Computed values

When Co4P4Se3S (R3) is calculated with HSE, the electron effective mass m* is 1.76 m₀. We ran SevenNet-0 (machine-learned potential) on VIrRh (P63/mmc) and found that its heat of formation is -0.37 eV per atom. In experiments on SrFeO3 (Pm-3m), the band gap is 0.0 eV (film, ellipsometry). When cubic perovskite SrFeO3 (Pm-3m) (+1.5% uniaxial strain along [001]) is calculated with HISS, the calculated band gap Eg is 0.00 eV. We ran LDA on Ag7Sn (Fm-3m) and found that its calculated band gap Eg is 0.00 eV. We ran GLLB-SC on B12AsP (R3m) and found that its direction-averaged hole mass mh (harmonic mean) is 0.624 m₀. We ran GGA-PBEsol on LaWN2 (P4/mmm) and found that its density of electronic states g(E) within roughly 0.2 eV on either side of the Fermi level is 0.342 states/eV per atom, its ⟨vF⟩ is 6.548 10⁵ m/s, its Hill-averaged shear modulus GH is 126.0 GPa, its Young's modulus (Voigt–Reuss–Hill average) is 313.4 GPa, its stiffness matrix element C11 is 596.1 GPa and its stiffness matrix element C12 is 158.2 GPa. When CoSn (P21/m) (on the lattice of AuSn) is calculated with r²SCAN, the net spin moment is 0.89 μB per atom. When K2TiO3 (Imm2) is calculated with r²SCAN, the direction-averaged hole mass mh (harmonic mean) is 2.772 m₀. We ran GGA-PBEsol on HfZr2N (C2) and found that its isotropic aggregate VP is 5.220 km/s, its polycrystalline transverse sound velocity is 2.803 km/s and its Debye temperature (elastic) is 358.9 K. When Ti4WRu3 (P4/mmm) (lattice fixed to that of Ti4WCo3) is calculated with vdW-DF3-opt2 (remark: doubtful), the density of electronic states g(E) within roughly 0.2 eV on either side of the Fermi level is 0.560 states/eV per atom. When Au10InSn (C2/m) is calculated with r2SCAN+SOC, the density of electronic states g(E) within roughly 0.4 eV on either side of the Fermi level is 0.300 states/eV per atom. When LuTiAl6 (P-6m2) is calculated with r²SCAN, the density of electronic states g(E) within roughly 0.2 eV on either side of the Fermi level is 0.477 states/eV per atom. When Sc2AlN3 (C2/m) is calculated with HSE, the V/N is 10.3 Å^3/atom. We ran HSE on Sc2HfGa (P4/mmm) (remark: without LO-TO splitting) and found that its ω_max(Γ) is 207 cm-1. We ran GGA-PBEsol on SrLa2Al2 (Cmmm) and found that its wavenumber of the lowest-lying optical phonon at the Brillouin zone centre (negative if imaginary) is 58.11 cm-1, its electron-phonon coupling strength λ is 0.530 and its average distance an electron travels between collisions at 300 K is 3.052 nm. We ran PET-MAD-S 1.6+D3(BJ) (machine-learned potential) on Sr2V2O7 (C2/m) and found that its bulk modulus B0 is 65 GPa.